Mg₂GeTe₄ (I-42m) was studied in WC (remark: doubtful: the differences between the cells may be largely numerical noise or rounding), where its bulk modulus K equals 23 GPa. Within SCAN, Ga₂Cd (I4/mmm) (remark: doubtful) is found to have a density of states within about 0.2 eV of the Fermi energy of 0.391 states/eV per atom and a mean Fermi speed of 12.29 10⁵ m/s. Within OFR2, AlMn₂B₂ MAB phase (Cmmm) (spins up-up-down) is found to have a net magnetization of 0.1 μB/atom. Within HSE06+D3, C₄H₆O₂S₂ (P-1) (at 4.5 GPa) is found to have an a-axis length of 4.869 Å, a unit cell dimension b of 5.307 Å, a lattice parameter c of 10.13 Å, a ρ of 2.021 g/cc, a mean nearest-neighbour distance of 1.199 Å and a minimum distance from O to its nearest neighbors of 1.020 Å. Measurements on C4H6O2S2 (P-1) find a = 5.291, b = 5.784, c = 10.625 Å (single crystal, 153 K, single-crystal X-ray diffraction, on the paper's own axes). Within SevenNet-0 (machine-learned potential), CaRbCO₃F (P-6m2) is found to have an E_f of -2.5 eV per atom. Within HISS, NbTi₃C₃ (Cmcm) is found to have a density of states within about 0.4 eV of the Fermi energy of 0.274 states/eV per atom. KTlCdSiS4 (I222) was studied in r²SCAN (remark: doubtful), where its electron effective mass m* equals 0.83 mₑ. InIrY (C2/m) was studied in PET-OMat-S (machine-learned potential) (remark: doubtful: it relaxed to a cell whose proportions differ from the given one's by over 8%; without LO-TO splitting), where its maximum zone-center phonon frequency (no LO-TO splitting) equals 177 1/cm. Within r²SCAN, AgInAl5 (P4/mmm) is found to have a density of states within about 0.2 eV of the Fermi energy of 0.346 states/eV per atom. RhW₂Ti₃ (I4/mmm) (I4/mmm order with 67% unlike pairs) was studied in PET-MAD-S 1.6 (machine-learned potential), where its bulk modulus K equals 180 GPa. AlPt₂Si (P2₁/m) was studied in r2SCAN-L (remark: doubtful: it includes the strain energy of another functional's geometry), where its E_f equals -0.8 eV per atom. AlZnCo₂Cu₂Ti₂ (P-4m2) was studied in SevenNet-0 (machine-learned potential) (remark: without LO-TO splitting), where its maximum zone-center phonon frequency (no LO-TO splitting) equals 279 1/cm. Within HSE06, Rh₄SrP₃ (P4/mmm) is found to have a calculated bandgap of 0.0 eV. Within B1WC, ReTe₂Cl₁₂ (P-1) (-2.4% uniaxial strain along [001]) is found to have a net magnetization of 0.2 μB/atom. delafossite GaAgO₂ (R-3m) (+0.75% biaxial strain in the (0001) plane) was studied in HSE06, where its a-axis length equals 3.025 Å, its lattice parameter c equals 18.52 Å, its ρ equals 7.113 g/cc, its mean nearest-neighbour distance equals 2.030 Å, its minimum distance from Ag to its nearest neighbors equals 2.095 Å and its maximum first-shell bond length around silver equals 2.095 Å. Measurements on unstrained GaAgO2 (3-layer polytype, R-3m) find a = 2.989, c = 18.523 Å (powder XRD). C8H8I4 (P21/c) was studied in r2SCAN+D3(BJ), where its m_h* (harmonic average over directions) equals 1.257 mₑ.